compound  space group  case  functional  theoretical energy band gap [eV]  experiment
ordered In0.75Al0.25N(11-20) surface  P3m1, #156  8.6 Å film  GGA-PBE  0.67  -
WSSe  P3m1, #156  2D form, 3 layers  MS2  0.60  WSSe (P3m1): optical gap = 1.89 eV (film, 1 layer, 4 K, reflectance contrast and photoluminescence)